DFT results

- Ni6GeSi (P4/mmm), -2% (001) biaxial strain: DFT-PBE atomic volume 10.9 Å³ per atom
- hcp Ni (P63/mmc): DFT-PBE atomic volume 10.9 Å³ per atom [measured: Ni (Fm-3m): volume 10.94 Å³/atom (293 K, diffraction)]
- thallium monoselenide (P6_3/mmc), +1% (0001) biaxial strain: PET-OMAD-S (machine-learned potential) atomic volume 32.6 Å³ per atom [measured: unstrained TlSe (I4/mcm): volume 28.02 Å³/atom (diffraction)]
- Bi2SbSe3 (P3m1): PBE+D3(BJ) atomic volume 28.3 Å³ per atom
- GaAlAsSb (P3m1), +1.6% uniaxial strain along [0001]: DFT-r2SCAN atomic volume 26.1 Å³ per atom
- tungstia (P-42_1m), +1% (001) biaxial strain: PET-OMat-S (machine-learned potential) (remark: doubtful) atomic volume 14.6 Å³ per atom [measured: unstrained WO3 (P21/c): volume 13.24 Å³/atom (diffraction)]
- Al-Cu compound AlCu (Pm-3m): DFT-PBE atomic volume 13.5 Å³ per atom [measured: AlCu (C2/m): volume 14.03 Å³/atom (diffraction)]
- molybdenum diphosphide (C2/m): MACE-MPA-0 (machine-learned potential) atomic volume 14.8 Å³ per atom
- B2 AlIr: PW91 atomic volume 13.8 Å³ per atom
- chromium thiobromide (Pmmn): DFT (LDA) atomic volume 20.9 Å³ per atom
- Pd2Ge (palladium germanide) (P6_3/mmc): AM05 atomic volume 14.6 Å³ per atom
- In4ClSe2S (Cm): DFT-PBE atomic volume 29.1 Å³ per atom
- SiGe (Imm2): GFN1-xTB (tight binding) atomic volume 23.1 Å³ per atom
- D022 NbAl3 (I4/mmm): PET-OMAD-S (machine-learned potential) atomic volume 15.7 Å³ per atom
- Al3NiN (aluminum nickel nitride) (Pm-3m): RPBE atomic volume 12.2 Å³ per atom
- HfTi3O8 (hafnium titanium oxide) (P-42m): SevenNet-l3i5 (machine-learned potential) atomic volume 10.3 Å³ per atom
- KLiGe2 (Imm2): DFT-PBEsol atomic volume 35.1 Å³ per atom
- PbCaPI (Pmm2): DFT-PBE atomic volume 42.1 Å³ per atom
- W (Im-3m): revTPSS atomic volume 15.5 Å³ per atom [measured: volume 15.85 Å³/atom (diffraction)]
- InAlP2 (indium aluminum phosphide) (P-4m2), +0.5% (001) biaxial strain: PW91 atomic volume 23.5 Å³ per atom
- praseodymium oxide chloride (P4/nmm), +1.5% (001) biaxial strain: DFT (LDA) atomic volume 17.3 Å³ per atom [measured: unstrained PrOCl (P4/nmm): volume 18.63 Å³/atom (diffraction)]
- Ti-Co compound TiCo (P4/nmm): DFT-PBEsol atomic volume 13.0 Å³ per atom
- Ba-Au compound Ba3Au2 (R-3), at p = 1 GPa: DFT-PBEsol atomic volume 34.5 Å³ per atom
- indium mononitride: DFT-PBEsol atomic volume 15.8 Å³ per atom [measured: volume 15.39 Å³/atom (diffraction)]
- Hf4CoIr3Sb4 (hafnium cobalt iridium antimonide) (P-43m), -1.5% uniaxial strain parallel to [111]: DFT-r2SCAN atomic volume 20.0 Å³ per atom
- GaAl4P5 (R3m): r2SCAN+D3(BJ) atomic volume 20.2 Å³ per atom
- CuIn2O4 (copper indium oxide) (Fd-3m): MACE-MPA-0 (machine-learned potential) atomic volume 13.2 Å³ per atom [measured: CuIn2O4 (I4/mmm): volume 13.51 Å³/atom (diffraction)]
- GaSb3Se2Te4 (Cm): vdW-DF-cx atomic volume 29.8 Å³ per atom
- silicon(IV) bromide (P2_1/c), -1.5% uniaxial strain parallel to [001]: rev-vdW-DF2 atomic volume 32.4 Å³ per atom [measured: unstrained SiBr4 (P21/c): volume 33.91 Å³/atom (147 K, diffraction)]
- YInN2 (P4/mmm): DFT-PBE atomic volume 14.1 Å³ per atom
- GeSn4 (R-3m), +1.2% uniaxial strain parallel to [010]: GFN1-xTB (tight binding) atomic volume 31.9 Å³ per atom
- SnPbGe2 (tin lead germanide) (P-4m2), -0.5% (110) biaxial strain: DFT-PBEsol atomic volume 29.8 Å³ per atom